Computed values

PBE gives TaPb₂BiO₆ [Pmm2, #25] (remark: without LO-TO splitting) a maximum zone-center phonon frequency (no LO-TO splitting) of 811 1/cm.

r2SCAN predicts that YGdN₂ [P6̄m2, #187] has a maximum spin magnetic moment on a single atom of 6.767 μB.

PBE+D3(BJ) predicts that Mo2Se3Te [P3m1] has an E_form of -0.57 eV per atom.

PBE gives NbBiSr₂O₆ [Pmm2, #25] (remark: doubtful) a m_e* of 1.93 m₀.

PBEsol gives ZrGe3O8 [Cm] an E_form of -1.95 eV per atom.

r2SCAN predicts that brannerite-type zinc metavanadate (at 4 GPa) has a d_max from O to its first coordination shell of 1.834 angstrom and a volume change of -3.904 %.

PET-OMat-S (machine-learned potential) gives TaAlC₂ [P3m1, #156] an average volume per atom of 12.1 Å3/atom.

PET-OMAD-S (machine-learned potential) gives ordered Sn₀.₄Ge₀.₂Si₀.₄ [Imm2, #44] (-1.2% uniaxial strain along [100]) a strain energy of 0.764 meV per atom and a uniaxial normal stress (compression negative) of -0.787 GPa.

GFN1-xTB (tight binding) gives PdNi₃Si₄ [Pm, #6] (+1.2% uniaxial strain along [010]) (remark: doubtful: it relaxed to a cell whose proportions differ from the given one's by over 8%) a strain energy of 0.362 meV per atom and a uniaxial normal stress (compression negative) of 0.681 GPa.

PBE predicts that InSc2N3 [I4/mmm] has an elastic constant C33 of 300.9 GPa, an elastic constant C44 of 133.5 GPa, a ν_H of 0.227, a v_L (polycrystal) of 7.827 km s⁻¹, a transverse elastic wave velocity in the polycrystal of 4.650 km s⁻¹ and a Θ_D (elastic) of 668.2 K.

HSE06 predicts that Ti₂HfPb₃O₉ [Cmm2, #35] has a calculated electronic band gap of 3.35 eV.

PBE+D2 gives diamond-cubic Ge [Fd-3m] (remark: doubtful: the gap is so narrow that the bands may be crossed or inverted) a calculated smallest valence-to-conduction band gap at the same k-point of 0.135 eV.

In the lab, Cd0.25Zn0.75Se (alloy, F-43m) shows a band gap of 2.46 eV (film, 15 K, photoluminescence). HSE06 predicts that ordered Cd₀.₂₅Zn₀.₇₅Se [Pm, #6] has a calculated smallest valence-to-conduction band gap at the same k-point of 2.184 eV.

PBE gives ordered Ge₁.₅Si₁.₅N₄ [R3, #146] (+1.5% uniaxial strain along [0001]) (remark: doubtful) a hole effective mass (harmonic mean over directions) of 1.335 m₀.

rSCAN predicts that ZnCu₂Zr₃ [Fd3̄m, #227] has a calculated electronic band gap of 0.00 eV.

PBE+D3(BJ) predicts that W₂Ta₂S₅Te₃ [Cm, #8] (remark: doubtful) has a density of states N(E) averaged over approximately E_F ± 0.4 eV of 0.442 states/eV per atom.